We ran PET-OMAD-S (machine-learned potential) on Ga3N2P (space group No. 156) (biaxially strained by +2.4% in the (0001) plane, cell otherwise fixed) and found that its E_strained − E_unstrained is 13.68 meV atom⁻¹ and its average in-plane stress (tensile positive) is 6.226 GPa.
We ran GGA-PBEsol on PbFe2SnO6 (space group R3) (+6.75% shear strain between [1-100] and [11-20]) and found that its magnetic moment is 0.00 Bohr magnetons per atom.
When HfNbVTiO8 (space group Pmmm) is calculated with r²SCAN, the density of states within about 0.4 eV of the Fermi energy is 0.262 states/eV per atom, the degree of spin polarisation around E_F is 62.48 % and the maximum spin magnetic moment on a single atom is 1.291 Bohr magnetons.
When N2SiZn (space group No. 156) is calculated with GGA-PBEsol, the elastic stiffness c13 is 90.85 GPa, the elastic stiffness c33 is 401.6 GPa, the elastic stiffness c44 is 73.00 GPa, the ν_VRH is 0.281, the polycrystalline longitudinal sound velocity is 8.006 km s⁻¹ and the aggregate shear-wave velocity V_S is 4.421 km s⁻¹.
We ran GGA-PBE on matlockite-type SrFCl (space group P4/nmm) and found that its lowest zone-center optical phonon frequency (negative if imaginary) is 99.33 1/cm.
We ran HSE06@PBE on trirutile-type MgO6Ta2 ([001] axis strained by +3.6%, remaining dimensions unchanged) and found that its computed band gap is 4.73 eV. Measurements on MgO6Ta2 (P42/mnm) find an optical gap of 4.28 eV (at an unstated temperature, from the absorption edge in transmission, on a single crystal).
We ran PBE+U on Cr2F7Li (space group No. 15) and found that its magnetic moment is 0.60 Bohr magnetons per atom.
We ran GGA-PBE on In4AlGaSb6 (space group P3m1) (-0.8% biaxial strain in the (0001) plane) and found that its average in-plane stress (tensile positive) is -0.703 GPa.
We ran rSCAN on PtTi (space group No. 221) (lattice parameters set to NiTi values) and found that its computed band gap is 0.00 eV.
We ran PET-MAD-S 1.6 (machine-learned potential) on GeSeSnTe (space group No. 123) and found that its bulk elastic modulus is 47 GPa.
When a 2D sheet of As (+2% in-plane biaxial strain) is calculated with DFT-LDA, the mean in-plane 2D stress (positive = tensile) is 1.610 N/m.
We ran GGA-PBEsol on 4H-GeC (space group P63mc) and found that its lowest zone-center optical phonon frequency (negative if imaginary) is 117.2 1/cm.
When Ag4SbAs (space group P4mm) is calculated with PET-MAD-S 1.6 (machine-learned potential), the elastic stiffness c44 is 1.08 GPa.
We ran GGA-PBE on GaN2Sc (space group No. 123) and found that its lowest zone-center optical phonon frequency (negative if imaginary) is 62.72 1/cm.
When Ge7Si5 (space group No. 8) (-3.6% (001) biaxial strain) is calculated with Tersoff (force field), the volume is 20.5 Å³ per atom.
We ran DFT-LDA on WC-type NNb (space group No. 187) (remark: without LO-TO splitting) and found that its maximum zone-center phonon frequency (no LO-TO splitting) is 560 1/cm.
When AlGaP2 (space group No. 160) is calculated with GGA-PBEsol, the bulk elastic modulus is 78 GPa.
We ran PET-OMat-S (machine-learned potential) on CNNb2 (space group No. 74) and found that its volume is 11.3 Å³ per atom.
When Ga2AsSb (space group Pmm2) is calculated with PBE+D3, the computed band gap is 0.00 eV. When GaAs0.5Sb0.5 (alloy, F-43m) is measured, the band gap is 0.81 eV.
We ran PET-MAD-S 1.6 (machine-learned potential) on C3Ge2Pb5 (space group No. 156) and found that its lowest zone-center optical phonon frequency (negative if imaginary) is 16.49 1/cm.
We ran Tersoff (force field) on Ge3Si (space group No. 156) (-0.75% (0001) biaxial strain) and found that its lowest zone-center optical phonon frequency (negative if imaginary) is 75.19 1/cm.
When NiPtSi (space group No. 216) is calculated with GGA-PBEsol, the density of states within about 0.2 eV of the Fermi energy is 0.602 states/eV per atom and the average Fermi velocity is 6.723 10⁵ m/s.
We ran GGA-PBE on Al2AsSb (space group R3m) and found that its volume is 26.7 Å³ per atom.
We ran GGA-PBE on TiSiC2 (space group P3m1) (remark: doubtful) and found that its electron band mass is 0.68 m_0.